Simulation summary

compound; case; method; volume per atom [Å3/atom]; experimental value
fcc Ti; under 4 GPa; SevenNet-l3i5 (machine-learned potential); 16.7; Ti (P63/mmc) at ambient pressure: volume 17.66 Å³/atom (diffraction)